SOGGA run on Y2Se3 [R-3c, no. 167] finished: lowest optical phonon at the zone centre (negative if imaginary) = 48.13 cm⁻¹, mean electronic relative permittivity = 7.573, long-wavelength refractive index (mean over directions) = 2.752, birefringence (extraordinary less ordinary index) = 0.007
r2SCAN+D3(BJ) run on In3Te4 [R-3m], +1.5% uniaxial strain along [1-100], other dimensions held finished: mean distance to the nearest neighbour = 2.937 Å, shortest distance from In to its first shell of neighbours = 2.870 Å, longest distance from In to its first shell of neighbours = 3.269 Å
MS2 run on CdIn2O4 [P-42m, no. 111] (remark: doubtful: it includes the strain energy of another functional's geometry) finished: formation energy = -1.20 eV/atom
r2SCAN meta-GGA run on cubic elpasolite Cs2NaYF6 finished: density = 4.463 g/cm³, mean distance to the nearest neighbour = 2.394 Å, lattice constant a = 9.012 Å, mean distance from the F site to its 2 nearest neighbours = 2.253 Å; vs expt.: a = 9.057 Å (powder X-ray diffraction)
DFT-LDA run on Rh3Sn [Pm-3m], on the lattice of Ni3Sn finished: density of states within about 0.2 eV of the Fermi level = 0.786 states/eV per atom, mean Fermi velocity = 4.048 10⁵ m/s
r2SCAN meta-GGA run on InAlPAs [P-4m2, no. 115] finished: density = 4.250 g/cm³, mean distance to the nearest neighbour = 2.475 Å, lattice constant a = 4.087 Å, lattice constant c = 11.59 Å, mean distance from the As site to its 4 nearest neighbours = 2.534 Å
vdW-DF-C09 run on Y2AuZnSi2 [P-6m2, no. 187] (remark: without LO-TO splitting) finished: highest zone-center phonon frequency = 357 cm-1
r2SCAN meta-GGA run on GaBN2 [Pmc2_1, no. 26] finished: highest zone-centre vibration of the computed cell = 1005 cm⁻¹, energy of mixing from GaN and BN in the P63mc structure = 246.2 meV/atom
r2SCAN meta-GGA run on Mg2Zn2Se3Te [C2, no. 5] finished: lowest optical phonon at the zone centre (negative if imaginary) = 70.05 cm⁻¹, mean electronic relative permittivity = 5.485, long-wavelength refractive index (mean over directions) = 2.342
PET-OMat-S+D3(BJ) (machine-learned potential) run on Bi4Sb2S3 [P-3m1], +0.75% biaxial strain in the (0001) plane (remark: without LO-TO splitting) finished: highest zone-center phonon frequency = 206 cm-1
r2SCAN meta-GGA run on ScZrRuCo [P4mm, no. 99] finished: density of states within about 0.4 eV of the Fermi level = 0.446 states/eV per atom
rev-vdW-DF2 run on MoS2 [R-3m, no. 166] finished: density of states within about 0.4 eV of the Fermi level = 0.484 states/eV per atom
DFT (PBEsol) run on Ti3ZnCu2Ga6 [C2/m] finished: formation energy = -0.43 eV/atom
DFT (PBEsol) run on BeCdGe2As4 [I-4] finished: bulk modulus = 67 GPa
WC run on TaPd5 [Cmmm, no. 65] finished: density of states within about 0.2 eV of the Fermi level = 0.510 states/eV per atom
PET-OMat-S (machine-learned potential) run on HgGa4P4Te [R3m, no. 160], -2.4% biaxial strain in the (0001) plane finished: energy relative to the unstrained cell = 10.88 meV/atom, mean in-plane stress, positive in tension = -3.196 GPa
r2SCANh run on ordered In0.6Al0.4As [R3m, no. 160] finished: theoretical smallest direct gap = 1.171 eV
BEEF-vdW run on Cd3ZnS3Te [P3m1, no. 156], +3% biaxial strain in the (0001) plane, other dimensions held finished: lowest optical phonon at the zone centre (negative if imaginary) = 12.59 cm⁻¹
DFT (PBEsol) run on ScSn2NbO6 [Amm2, no. 38] finished: static dielectric constant = 37.9
DFT (PBEsol) run on NaK3TiS4 [P-43m, no. 215] finished: lowest optical phonon at the zone centre (negative if imaginary) = -72.55 cm⁻¹, mean electronic relative permittivity = 2.659, long-wavelength refractive index (mean over directions) = 1.631, birefringence (extraordinary less ordinary index) = 0.000
MACE-MPA-0 (machine-learned potential) run on RuSn4P4 [P1, no. 1] finished: bulk modulus = 79 GPa
DFT (PBEsol) run on TiTaGe [I4/mmm] finished: theoretical band gap = 0.00 eV
DFT (PBEsol) run on ScPt5Si [P4/mmm] finished: volume = 15.4 Å³/atom
rVV10 run on AgNCO [Cmcm, no. 63], -1% biaxial strain in the (100) plane finished: lowest optical phonon at the zone centre (negative if imaginary) = 19.66 cm⁻¹
DFT-LDA run on LiLuC2O6 [R-3, no. 148] finished: hole mass (harmonic mean over directions) = 2.113 m_e
BLYP run on HfTaRh6 [P4/mmm, no. 123] finished: density of states within about 0.2 eV of the Fermi level = 0.758 states/eV per atom
r2SCAN+D4 run on KClF2 [R-3m, no. 166] (remark: doubtful) finished: hole mass (harmonic mean over directions) = 3.297 m_e
HSE06 hybrid DFT run on BaIrF6 [R-3m, no. 166], +1.5% biaxial strain in the (11-20) plane finished: net magnetic moment = 0.12 μB/atom
MACE-MPA-0 (machine-learned potential) run on In2GaAs3 [P3m1, no. 156] (remark: without LO-TO splitting) finished: highest zone-center phonon frequency = 240 cm-1
r2SCAN+SOC run on MoWB [Cmcm, no. 63], on the lattice of NbWB finished: density of states within about 0.2 eV of the Fermi level = 0.403 states/eV per atom
DFT-LDA run on HfTiCu4In2 [P4/mmm] finished: formation energy = -0.18 eV/atom
HSE06 hybrid DFT run on W3Fe5 [P4/mmm, no. 123] (remark: without LO-TO splitting) finished: highest zone-center phonon frequency = 319 cm-1